First-principles data

Crystal & Space group & Case & Functional & Volume [Å³/atom] & measured \\
\hline
La2Y3ScO9 & P3m1 & - & PBEsol & 13.8 & - \\
GaCd2LiTe4 & I-42m & - & HSE06 & 32.7 & - \\
Ti2FeSi2 & C2/m & biaxially strained by -3% in the (001) plane & PET-OMat-S (machine-learned potential) & 13.5 & - \\
Al2Ti & I41/amd & biaxially strained by +3% in the (001) plane & PBEsol & 16.2 & unstrained Al2Ti (Cmmm): volume 16.09 Å³/atom (diffraction) \\
ZnSc2Sb4 & P-4m2 & biaxially strained by +1.6% in the (001) plane & r²SCAN & 24.6 & - \\
AlGa7Se5S3 & P3m1 & - & rev-vdW-DF2 & 23.7 & - \\
C18H12N2S2 & P-1 & external pressure of 8 GPa & PET-OMAD-S+D3(BJ) (machine-learned potential) & 7.8 & - \\
Mo3Ti5C2N2 & C2 & - & PET-OMat-S (machine-learned potential) & 12.7 & - \\
Sn2S3Se & C2/m & biaxially strained by +1% in the (001) plane & rev-vdW-DF2 & 24.7 & - \\
Ga3CdCa & I-4m2 & - & r²SCAN & 20.9 & - \\
Zn2CdMgS4 & I-4m2 & - & MACE-MPA-0 (machine-learned potential) & 18.1 & - \\
Ti3TaZn2C2 & P3m1 & - & GAM & 14.0 & - \\